Zn4CuCa2Ge3 in P-4m2
functional: PBEsol
V/N: 18 Å³ per atom

NbAs in I41md
functional: r2SCAN
G_VRH: 95.88 GPa
modulus of elasticity (Hill average): 242.4 GPa
c11: 290.0 GPa
c12: 141.6 GPa
c13: 114.1 GPa
c33: 236.1 GPa

MoTaC2 in P-6m2, 3 + 3 superlattice
functional: PBEsol
density of states within about 0.4 eV of the Fermi energy: 0.494 states/eV per atom

magnesium sesquicarbide in C2/m
functional: HSE06
ΔE_f: 0.2 eV/atom
observed: Mg2C3 (Pnnm): formation enthalpy 79.5 kJ/mol (298 K)

L12 Pt3Cr in Pm-3m
functional: MS-B86bl
density of states within about 0.4 eV of the Fermi energy: 1.012 states/eV per atom
near-E_F spin polarization: 53.65 %
maximum local spin moment: 2.924 μ_B
observed: ordered moment 2.22 μB (for Cr, 300 K, ordered alloy)

CuAgO3 in P2, 2 + 2 superlattice
functional: evGW0@r²SCAN
calculated band gap: 1.1 eV

dinickel boride in P6_3/mmc
functional: r2SCAN
a-axis length: 2.576 Å
lattice parameter c: 9.488 Å
crystal density: 7.811 g/cm³
mean nearest-neighbour distance: 1.999 Å
B–neighbour distance averaged over the 6 closest atoms: 1.999 Å
observed: Ni2B (I4/mcm): density 8.03 g/cm³ (X-ray)

BaCoRhAs2 in I-4m2
functional: r2SCAN
V/N: 20 Å³ per atom

GdH3 in P63/mmc
functional: MACE-MPA-0 (machine-learned potential)
V/N: 10 Å³ per atom
observed: GdH3 (P-3c1): volume 10.13 Å³/atom (diffraction)

SnCu4GeS2Te4 in Pmm2, 1 + 1 superlattice
functional: HSE06
ΔE_f: -0.2 eV/atom

MnTa4P in P4/mcc
functional: MACE-MPA-0 (machine-learned potential)
ΔE_f: -0.4 eV/atom

Zn2Cs2AsP in P-6m2, 1 + 1 superlattice
functional: HSE06
calculated band gap: 1.0 eV

sodium metasilicate in Cmc2_1
functional: PBEsol
remark: doubtful
hole effective mass m_h* harmonically averaged over directions: 3.199 m0

La2SrBaN2O2 in R3m, 1 + 1 superlattice
functional: PBEsol
ΔE_f: -2.0 eV/atom

cubic Laves phase Al2Sc
functional: rSCAN
density of states within about 0.4 eV of the Fermi energy: 0.520 states/eV per atom

Al2PdMn in P4/mmm
functional: PBEsol
calculated band gap: 0.0 eV